Formula & Symmetry & System & Functional & Remark & Result & experiment \\
\hline
WC-type NbN & - & +2.4% biaxial strain in the (10-10) plane & r2SCAN & - & density of states within about 0.2 eV of the Fermi level 0.068 states/eV per atom & - \\
AlGd$_{3}$C & Pm$\bar{3}$m, #221 & +0.5% biaxial strain in the (001) plane & LDA & - & density of states within about 0.2 eV of the Fermi level 0.526 states/eV per atom; spin polarisation near the Fermi level -18.22 %; largest spin moment on one atom 6.953 μB & - \\
Co2NiSi6 & P-3m1 & - & LDA & - & density of states within about 0.2 eV of the Fermi level 0.222 states/eV per atom & - \\
VS$_{2}$ & P$\bar{3}$m1, #164 & - & LDA+SOC & - & density of states within about 0.2 eV of the Fermi level 0.679 states/eV per atom; mean Fermi velocity 3.457 10⁵ m/s & - \\
NbHfN$_{2}$ & P$\bar{6}$m2, #187 & - & PBEsol & - & density of states within about 0.2 eV of the Fermi level 0.336 states/eV per atom; mean Fermi velocity 4.709 10⁵ m/s & - \\
bcc Fe & Im$\bar{3}$m, #229 & +2% biaxial strain in the (001) plane & PBE & - & density of states within about 0.2 eV of the Fermi level 0.993 states/eV per atom; mean Fermi velocity 3.812 10⁵ m/s; spin polarisation near the Fermi level 42.37 %; largest spin moment on one atom 2.229 μB; mean in-plane stress, positive in tension 5.221 GPa & unstrained Fe (Im-3m): ordered moment = 2.18 μB (for Fe, spin moment, 3d plus 4s, neutron diffraction) \\
double perovskite MoCoBa$_{2}$O$_{6}$ & - & at 4.5 GPa & PBE & - & density of states within about 0.2 eV of the Fermi level 0.446 states/eV per atom; spin polarisation near the Fermi level -99.72 %; largest spin moment on one atom 2.590 μB & MoCoBa2O6 (Fm-3m) at ambient pressure: ordered moment = 2 μB (for Co, 4 K, neutron diffraction) \\
SnCuO$_{2}$ & P4mm, #99 & - & PBE+D3(BJ) & - & density of states within about 0.2 eV of the Fermi level 0.436 states/eV per atom; mean Fermi velocity 3.379 10⁵ m/s & - \\
SnTiS$_{3}$Se & - & isolated sheet, +2% biaxial strain in its plane & PBE & - & density of states within about 0.2 eV of the Fermi level 0.189 states/eV per atom; energy relative to the unstrained cell 5.337 meV/atom; mean in-plane stress, positive in tension 1.007 N/m & - \\
Ta$_{3}$S$_{4}$ & C2/m, #12 & - & r2SCAN & - & density of states within about 0.2 eV of the Fermi level 0.399 states/eV per atom & - \\
IrNi2Si6 & Immm & on the lattice of CoNi2Si6 & LAK & - & density of states within about 0.2 eV of the Fermi level 0.133 states/eV per atom & - \\
Au$_{2}$MnBa & P4/mmm, #123 & +1% biaxial strain in the (110) plane & PBEsol & - & density of states within about 0.2 eV of the Fermi level 0.672 states/eV per atom; mean Fermi velocity 4.762 10⁵ m/s; spin polarisation near the Fermi level -42.02 %; largest spin moment on one atom 3.882 μB; energy relative to the unstrained cell 1.820 meV/atom; mean in-plane stress, positive in tension 1.399 GPa & - \\
FeMnOS & R3m, #160 & - & PBEsol & - & density of states within about 0.2 eV of the Fermi level 0.871 states/eV per atom; mean Fermi velocity 2.681 10⁵ m/s; spin polarisation near the Fermi level -35.06 %; largest spin moment on one atom 3.685 μB & - \\
MoReO$_{6}$ & P4/mmm, #123 & +1% biaxial strain in the (001) plane & PBEsol & - & density of states within about 0.2 eV of the Fermi level 0.162 states/eV per atom; energy relative to the unstrained cell 5.081 meV/atom; mean in-plane stress, positive in tension 6.294 GPa & - \\
InSbTe$_{3}$ & Amm2, #38 & - & PBE & doubtful & density of states within about 0.2 eV of the Fermi level 0.258 states/eV per atom & - \\
Ti$_{4}$ZrN$_{5}$ & C2/m, #12 & -1% uniaxial strain along [010] & LDA & - & density of states within about 0.2 eV of the Fermi level 0.396 states/eV per atom & - \\
NiScO$_{3}$ & P4mm, #99 & at 3 GPa & TPSS & - & density of states within about 0.2 eV of the Fermi level 0.279 states/eV per atom & - \\
RuCaO$_{2}$S & P4/mmm, #123 & - & PBE & - & density of states within about 0.2 eV of the Fermi level 0.557 states/eV per atom & - \\
SiC & P6$_{3}$/mmc, #194 & - & r2SCAN & - & density of states within about 0.2 eV of the Fermi level 0.084 states/eV per atom; energy relative to the Cm structure 556.5 meV/atom & - \\
SnSeTe & - & isolated sheet, on the lattice of MoSeTe & PBEsol & doubtful & density of states within about 0.2 eV of the Fermi level 0.520 states/eV per atom & - \\
AuAg & R-3m & started as R-3m & PBE & - & density of states within about 0.2 eV of the Fermi level 0.276 states/eV per atom; mean Fermi velocity 12.96 10⁵ m/s & - \\
VTiO3 & Pm-3m & at 4 GPa & PBEsol & - & density of states within about 0.2 eV of the Fermi level 0.750 states/eV per atom; spin polarisation near the Fermi level 98.78 %; largest spin moment on one atom 2.709 μB & - \\
Hg$_{2}$TeS & R$\bar{3}$m, #166 & - & PBEsol & - & density of states within about 0.2 eV of the Fermi level 0.518 states/eV per atom; mean Fermi velocity 5.893 10⁵ m/s & - \\
Hf$_{2}$TaC$_{3}$ & P$\bar{3}$m1, #164 & on the lattice of TaNb2C3 & PBE & - & density of states within about 0.2 eV of the Fermi level 0.213 states/eV per atom & - \\
GaCoCr$_{2}$ & Fm$\bar{3}$m, #225 & - & PBE & - & density of states within about 0.2 eV of the Fermi level 1.129 states/eV per atom; mean Fermi velocity 1.777 10⁵ m/s; spin polarisation near the Fermi level 67.10 %; largest spin moment on one atom 2.257 μB & - \\
Ru & - & - & rev-vdW-DF2 & - & density of states within about 0.2 eV of the Fermi level 0.827 states/eV per atom & - \\
AuCaGe & P$\bar{6}$2m, #189 & - & PBEsol & doubtful & density of states within about 0.2 eV of the Fermi level 0.478 states/eV per atom & - \\
cubic VC & - & - & vdW-DF-cx & - & density of states within about 0.2 eV of the Fermi level 0.563 states/eV per atom; mean Fermi velocity 4.671 10⁵ m/s; shear modulus (Hill average) 224.2 GPa; Young's modulus (Hill average) 546.4 GPa; elastic constant C11 695.8 GPa; elastic constant C12 137.2 GPa & shear modulus = 159 GPa, Young's modulus = 422 GPa \\
MnCo$_{2}$Fe$_{3}$ & P$\bar{3}$m1, #164 & - & LAK & - & density of states within about 0.2 eV of the Fermi level 0.548 states/eV per atom; spin polarisation near the Fermi level -60.25 %; largest spin moment on one atom 2.997 μB & - \\
Ti$_{4}$H$_{5}$ & P$\bar{4}$2m, #111 & -1.5% biaxial strain in the (001) plane & PBEsol & - & density of states within about 0.2 eV of the Fermi level 0.558 states/eV per atom; energy relative to the unstrained cell 1.661 meV/atom; mean in-plane stress, positive in tension -2.167 GPa & - \\
ZnNi$_{4}$Zr & F$\bar{4}$3m, #216 & +1.6% biaxial strain in the (110) plane & r2SCAN & - & density of states within about 0.2 eV of the Fermi level 0.600 states/eV per atom & - \\
Zr$_{2}$LaBaO$_{6}$ & Fm$\bar{3}$m, #225 & - & PBE & doubtful & density of states within about 0.2 eV of the Fermi level 0.363 states/eV per atom & - \\